First-principles data

Task: estimate the r²SCAN result for the (001) face of Ra3Ga2O5F2 (No. 139).
Answer: valence band maximum below the vacuum level 3.63 eV

Task: estimate the r²SCAN result for LiSnCl3 (No. 161).
Answer: incompressibility 13 GPa

Task: estimate the r²SCAN+DMFT at 600 K with a fixed double counting result for ScVO3 (Ibca) (double counting: fixed, bands: r2scan, kelvin: 600).
Answer: relative DMFT spectral weight of the magnetic ions at the poorer gap edge (taken as 0 for no gap or a gap set by a wide band) 82 %

Task: estimate the G0W0@r²SCAN result for TlSe-type TlInS2 (No. 140).
Answer: computed minimum direct gap minus fundamental gap from G0W0, excluding exciton binding 0.00 eV

Q: What does r²SCAN+U give for Cs7Ni4F15 (No. 14)?
A: The computed E_gap is 5.10 eV.

Task: estimate the r²SCAN result for Fe6Ga2Al (No. 12).
Answer: net magnetization 1.69 μ_B/atom

Task: estimate the diffusion Monte Carlo on cohesion (with LDA's fixed nodes) result for Cs2Al2Sb2O7 (No. 164).
Answer: DMC cohesive energy 4.90 eV per atom

Task: estimate the PBEsol+DMFT at 600 K, paramagnetic result for ZrNb3N4 (No. 221).
Answer: DMFT mass enhancement 1.13, Sommerfeld coefficient γ per formula unit from DMFT 9.4 mJ/(mol K²), equal-time local moment from DMFT 1.602 μB, local magnetic moment at long times in dynamical mean-field theory 0.12 μB and DMFT spectral gap in the paramagnetic state 0.0 eV

Q: What does r²SCAN+rVV10 give for tetragonal TlInTe2 (No. 140)?
A: The incompressibility is 27 GPa.
Experimentally, it has a bulk modulus of 19.4 GPa (tetragonal TlSe-type (B37), powder, high-pressure synchrotron XRD).

Q: What does r²SCAN+U give for KFeF4 (No. 63)?
A: The formation enthalpy is -2.84 eV per atom.

Q: What does r²SCAN give for the (321) surface of SrAg9Al2 (I41/amd)?
A: The surface formation energy is 0.94 J m-2.

Q: What does AMSET (on r²SCAN's bands) give for Er2S3 (Pnma)?
A: The electron mobility in the cell is 59.9 cm²/(V s) and the hole drift mobility in the PV cell is 26.7 cm²/(V s).